Task: estimate the DFT-PBEsol result for GaAl3N4 (P-4m2) (+2% biaxial strain in the (100) plane, other dimensions held).
Answer: energy relative to the unstrained cell 12.41 meV/atom and mean in-plane stress, positive in tension 9.101 GPa

Task: estimate the rVV10 result for Sn2S3 (P-3m1) (on the lattice of Sn2Se3).
Answer: lowest optical phonon at the zone centre (negative if imaginary) 36.83 cm⁻¹

Task: estimate the DFT-PBEsol result for SrBaO2 (I41/amd) (remark: without LO-TO splitting).
Answer: highest zone-center phonon frequency 292 cm⁻¹

Q: What does DFT-PBEsol give for Ra₂Mg₄Se₃S₃ (C2)?
A: The formation energy is -1.56 eV per atom.

Q: What does OFR2 give for the vanadium palladium sulfide VPdS₂ (P6̄m2)?
A: The volume is 15.6 Å³ per atom.

Q: What does DFT-r2SCAN give for Ca2MgH6 (P-3m1)?
A: The volume is 10.3 Å³ per atom.

Task: estimate the revTPSS result for Al₃NPAs (Imm2) (-1% isotropic strain within the (001) plane).
Answer: computed band gap 0.40 eV

Q: What does PET-OMat-S (machine-learned potential) give for the magnesium tantalum fluoride MgTaF₆ (Fm3̄m)?
A: The longitudinal speed of sound in a polycrystal is 5.101 km/s, the transverse speed of sound in a polycrystal is 2.405 km/s and the elastic Debye temperature is 319.7 K.

Q: What does DFT-HSE06 give for the cesium lithium zirconium fluoride CsLiZrF₆ (P312)?
A: The computed smallest direct gap is 9.162 eV, the hole mass (harmonic mean over directions) is 2.269 m_e, the shear modulus (Hill average) is 9.74 GPa, the Young's modulus (Hill average) is 25.52 GPa, the elastic constant C11 is 40.42 GPa and the elastic constant C12 is 18.42 GPa.

Q: What does DFT-PBEsol give for KAgZn₃S₃O (Cm)?
A: The volume is 19.3 Å³ per atom.

Q: What does DFT-r2SCAN give for the yttrium zirconium boride YZrB₄ (P6/mmm) (superlattice period 2 + 2)?
A: The density is 5.548 g/cm³, the mean distance to the nearest neighbour is 2.115 Å, the lattice constant a is 3.223 Å, the lattice constant c is 14.87 Å, the mean distance from Y to its 12 nearest neighbours is 2.703 Å and the mean distance from Zr to its 12 nearest neighbours is 2.559 Å.

Q: What does DFT (LDA) give for the cesium strontium cadmium chloride Cs₂SrCdCl₆ (Fm3̄m) (+1.6% isotropic strain within the (110) plane)?
A: The computed smallest direct gap is 3.711 eV.

Q: What does TM give for RbKTl2Au4Te4 (C2/m) (remark: doubtful: it includes the strain energy of another functional's geometry)?
A: The energy of mixing from KTlAu2Te2 and RbTlAu2Te2 in the P-3m1 structure is 1.637 meV/atom.

Task: estimate the DFT-PBEsol result for the yttrium vanadium oxide YVO₄ (P4/nbm).
Answer: shear modulus (Hill average) 53.57 GPa, Young's modulus (Hill average) 143.8 GPa, energy relative to the I41/amd structure 74.58 meV/atom, Poisson's ratio (Hill average) 0.342 and longitudinal speed of sound in a polycrystal 6.748 km/s
Experiment gives YVO4 (I41/amd) a Young's modulus of 133 GPa and a Poisson's ratio of 0.33 (single crystal, Nd-doped).

Q: What does DFT-r2SCAN give for β-Sn?
A: The resistivity from phonons at 300 K (in the basal plane) is 9.687 μΩ cm, the resistivity from phonons at 300 K (along c) is 17.59 μΩ cm, the electron-phonon coupling constant λ is 0.828 and the electrons' mean free path at 300 K is 8.360 nm.
Experimentally, it has a resistivity of 9.9 μΩ cm (tetragonal, single crystal, in the basal plane, 293 K), a resistivity of 13.1 μΩ cm (single crystal, along c, at standard temperature) and an electron–phonon coupling constant of 0.72 (inversion of superconducting tunnelling spectra).

Task: estimate the DFT-PBEsol result for the scandium titanium carbide Sc₂Ti₄C₃ (C2/m) (same cell size and shape as Zr₄Sc₂C₃).
Answer: lowest optical phonon at the zone centre (negative if imaginary) 158.4 cm⁻¹

Q: What does DFT-r2SCAN give for the barium chromium nickel arsenide BaCrNiAs₂ (I4̄m2) (remark: doubtful)?
A: The lowest optical phonon at the zone centre (negative if imaginary) is 83.34 cm⁻¹.

Q: What does DFT-HSE06 give for Rb3YBr6 (R-3) (on the lattice of Rb3ScBr6)?
A: The computed smallest direct gap is 5.659 eV.

Task: estimate the DFT-PBEsol result for Y₄SiSeS₂ (P2/m).
Answer: volume 22.0 Å³ per atom

Task: estimate the DFT-PBEsol result for the cobalt carbide Co₂C (Pnnm) (-2.25% isotropic strain within the (001) plane).
Answer: lowest optical phonon at the zone centre (negative if imaginary) 168.7 cm⁻¹

Task: estimate the MACE-MPA-0 (machine-learned potential) result for intermetallic La₄CuIn₃ (Pmm2).
Answer: lowest optical phonon at the zone centre (negative if imaginary) 21.46 cm⁻¹

Q: What does PBEsol+U give for the neodymium ruthenium silicide NdRuSi₃ (I4mm) (remark: doubtful: the cell isn't fully relaxed)?
A: The net magnetic moment is 0.61 μB per atom.

Q: What does DFT-PBEsol give for Mg₂PbSiSb₄ (I4̄)?
A: The lowest optical phonon at the zone centre (negative if imaginary) is 32.65 cm⁻¹.

Task: estimate the DFT-r2SCAN result for the magnesium zinc cadmium sulfide Mg₄ZnCdS₆ (C2/m).
Answer: lowest optical phonon at the zone centre (negative if imaginary) 63.15 cm⁻¹, mean electronic relative permittivity 5.741 and long-wavelength refractive index (mean over directions) 2.396

Q: What does DFT-r2SCAN give for LiZn2GaMg (I-4m2)?
A: The formation energy is -0.01 eV per atom.

Q: What does HSEsol give for the cobalt zinc germanide Co₂ZnGe₂ (P3̄m1) (remark: without LO-TO splitting)?
A: The highest zone-center phonon frequency is 313 cm⁻¹.

Task: estimate the r2SCAN+SOC result for NiB (I41/amd).
Answer: volume 7.9 Å³ per atom
In the lab, NiB (Cmcm) shows a volume of 8.02 Å³/atom (diffraction).

Task: estimate the DFT-PBEsol result for the yttrium manganese gallium carbide YMn₂Ga₂C (P4/mmm).
Answer: elastic constant C13 82.78 GPa, elastic constant C33 224.8 GPa, elastic constant C44 105.6 GPa, largest spin moment on one atom 0.884 μB, Poisson's ratio (Hill average) 0.219 and longitudinal speed of sound in a polycrystal 6.569 km/s

Q: What does DFT-HSE06 give for the barium rhodium oxide BaRh₂O₆ (P3̄1m)?
A: The lowest optical phonon at the zone centre (negative if imaginary) is 83.61 cm⁻¹.

Q: What does DFT-PBEsol give for intermetallic SrHfPt₂ (Cmmm)?
A: The density of states within about 0.4 eV of the Fermi level is 0.540 states/eV per atom.

Task: estimate the DFT-r2SCAN result for the cesium rubidium sodium sulfide CsRbNa₂S₂ (P4mm).
Answer: computed band gap 2.97 eV

Q: What does CHGNet 0.3.0+D3(BJ) (machine-learned potential) give for W₃MoS₅Se₃ (P3m1) (remark: without LO-TO splitting)?
A: The highest zone-center phonon frequency is 410 cm⁻¹.